Calculated properties

Compound  Symmetry  Case  Functional  Remark  Result  experimental value
ordered Ba0.5Ca0.5ReH9  P-3m1, trigonal  +3.6% uniaxial deformation along [0001], cell otherwise fixed  PET-OMat-S (machine-learned potential)  -  energy relative to the unstrained cell 2.668 meV/atom; uniaxial stress, positive in tension 2.447 GPa  -
CTi3O8  P3m1, trigonal  -  GGA-PBE  -  density 1.944 g/cm³; mean distance to the nearest neighbour 1.625 Å; lattice constant a 5.466 Å; lattice constant c 9.365 Å; mean distance from the C site to its 4 nearest neighbours 1.407 Å  -
Au5Hg  P3m1, trigonal  -  PET-OMAD-S (machine-learned potential)  -  shear modulus (Hill average) 15.86 GPa; Young's modulus (Hill average) 45.88 GPa; elastic constant C11 160.7 GPa; elastic constant C12 134.2 GPa; elastic constant C13 128.4 GPa; elastic constant C33 169.1 GPa  -
Bi2Te2S  -  sheet, under an in-plane biaxial strain of +4%  PBE0@PBE  -  calculated smallest direct gap 2.065 eV  -
In2GaAs3  I-4m2, tetragonal  -  PET-OMat-S+D3(BJ) (machine-learned potential)  -  formation energy -0.19 eV/atom  -
NbSb2  C2/m, monoclinic  -  GGA-PBEsol  doubtful  density of states within about 0.2 eV of the Fermi level 0.157 states/eV per atom  -
CrNbS4  P-6m2, hexagonal  at p = 6 GPa  rVV10  doubtful  density of states within about 0.2 eV of the Fermi level 0.466 states/eV per atom  -
Sr2RuNbO6  I4/m  -  TPSS  -  magnetic moment 0.10 μB/atom  -
SnCO4  Cc, monoclinic  biaxial ε_∥ = -2%, (001) plane  GGA-PBEsol  -  longest distance from C to its first shell of neighbours 1.419 Å; strain normal to the (001) plane 1.292 %  -
MoS2  -  sheet, +3% uniaxial strain along a shortest lattice vector  GFN1-xTB (tight binding)  -  electron effective mass 0.52 m_e  -
ordered AlSe0.75S0.25  P3m1, trigonal  -  PBE+D3(BJ)  -  electron effective mass 0.53 m_e  -
Ge2Sb2Te5  Cm, monoclinic  biaxial ε_∥ = +1%, (001) plane  GGA-PBE  doubtful  energy relative to the unstrained cell 1.530 meV/atom  -
RuZr2N3  P-3m1  -  GGA-PBE  -  calculated band gap 0.00 eV  -
ordered In0.5Ga0.5N  P-4m2, tetragonal  biaxial ε_∥ = -1%, (001) plane  GW (G0W0 from PBE)  -  calculated smallest direct gap 0.713 eV  In0.5Ga0.5N (alloy, wurtzite, P63mc): band gap = 1.75 eV (film, 295 K, optical absorption)
ZrSi  Cmmm  -  GGA-PBEsol  -  formation energy -0.64 eV/atom  ZrSi (phase not stated): formation enthalpy = -155 kJ/mol (298 K)
cubic CsGeCl3  Pm-3m, cubic  -  MS2  -  elastic constant C44 8.73 GPa; Poisson's ratio (Hill average) 0.284; longitudinal speed of sound in a polycrystal 3.385 km/s; transverse speed of sound in a polycrystal 1.858 km/s; elastic Debye temperature 200.3 K  -
AuGa3  Amm2, orthorhombic  -  MACE-MPA-0 (machine-learned potential)  -  lowest optical phonon at the zone centre (negative if imaginary) 33.32 cm⁻¹  -
HfZrCl6  P312  -  PBE+D3(BJ)  -  volume 23.8 Å³/atom  -
TaRhCo2  P4/mmm  +1.5% biaxial strain in the (100) plane, other dimensions held  AM05  -  density of states within about 0.2 eV of the Fermi level 0.896 states/eV per atom; mean Fermi velocity 2.915 10⁵ m/s  -
PtAg3  Pm-3m, cubic  -  GGA-PBE  -  volume 17.1 Å³/atom  -
ordered Hg0.5Zn0.5Te  P-4m2, tetragonal  uniaxially strained by -1.5% along [001]  GGA-PBE  without LO-TO splitting  highest zone-center phonon 161 cm-1  -
NaTl-type LiCd  Fd-3m  -  GGA-PBE  -  density of states within about 0.2 eV of the Fermi level 0.333 states/eV per atom; mean Fermi velocity 10.27 10⁵ m/s  -
AgIn  R-3m, rhombohedral  +3% biaxial strain in (0001), no Poisson relaxation  GGA-PBEsol  -  mean distance to the nearest neighbour 2.976 Å; shortest distance from In to its first shell of neighbours 2.976 Å; longest distance from In to its first shell of neighbours 3.264 Å  -
MnFePt6  P4/mmm, tetragonal  -  GGA-PBE  -  volume 15.0 Å³/atom  -
ordered PbGe0.5Si0.5  C2/m, monoclinic  -  vdW-DF-cx  -  formation energy 0.35 eV/atom  -
YGa2InN4  I-4m2, tetragonal  in the unit cell of YSc2InN4  GGA-PBEsol  -  mean distance to the nearest neighbour 2.167 Å; mean distance from the Ga site to its 6 nearest neighbours 2.252 Å  -
CdZnC2S6  R-3  -  GGA-PBE  -  formation energy 0.02 eV/atom  -
PtPdAu6  P4/mmm, tetragonal  biaxial ε_∥ = -1.2%, (001) plane  GGA-PBE  doubtful  energy relative to the unstrained cell 1.477 meV/atom  -
PbSrTi2O6  Fm-3m, cubic  -  GGA-PBEsol  -  formation energy -2.96 eV/atom  -
CuNi7C2  P4/mmm, tetragonal  -  PET-OMat-S (machine-learned potential)  -  bulk modulus 200 GPa  -
B2 IrTi  -  -  r2SCAN meta-GGA  -  volume 15.0 Å³/atom  IrTi (P4/mmm): volume = 15.21 Å³/atom (diffraction)
La3NbO7  Cmcm, orthorhombic  -3.6% biaxial strain in (001), no Poisson relaxation  r2SCAN meta-GGA  -  mean distance to the nearest neighbour 2.116 Å; shortest distance from Nb to its first shell of neighbours 1.960 Å; longest distance from Nb to its first shell of neighbours 2.009 Å  -